Simulation summary

| crystal | symmetry | case | method | mean atomic volume [Å³ per atom] | experiment |
|---|---|---|---|---|---|
| Hg1 Se2 Zn1 | P3m1 | - | PET-OMAD-S (machine-learned potential) | 25.4 | - |
| B3 beryllium telluride | - | - | r2SCAN+SOC | 22.7 | - |
| BAlNP | Pmm2 | - | DFT-r2SCAN | 11.2 | - |
| Rb2PdC2 | P-3m1 | - | PET-OMat-S (machine-learned potential) | 27.4 | volume 26.30 Å³/atom (diffraction) |
| CsCl-type ruthenium monosilicide | Pm-3m | - | DFT-r2SCAN | 12.4 | - |
| C2 Nb1 Si1 | P-4m2 | - | DFT (LDA) | 12.0 | - |
| rock-salt LaSe | Fm-3m | - | PET-OMat-S (machine-learned potential) | 28.4 | volume 27.60 Å³/atom (diffraction) |
| B1 lead(II) selenide | - | +0.75% biaxial strain in the (001) plane | DFT-PBE | 30.7 | unstrained PbSe (Fm-3m): volume 28.67 Å³/atom (298 K, diffraction) |
| Al1 N2 Sc1 | P3m1 | +1.2% biaxial strain in the (0001) plane | DFT-PBEsol | 12.3 | - |
| Ag1 Ti1 | P-3m1 | - | PW91 | 17.6 | Ag1 Ti1 (P4/mmm): volume 17.17 Å³/atom (diffraction) |
| rock-salt hafnium mononitride | - | at 3 GPa | PET-OMAD-S (machine-learned potential) | 11.2 | HfN (Fm-3m) at ambient pressure: volume 11.53 Å³/atom (diffraction) |
| C2 Ti1 V1 | P4/mmm | - | DFT-PBEsol | 9.3 | - |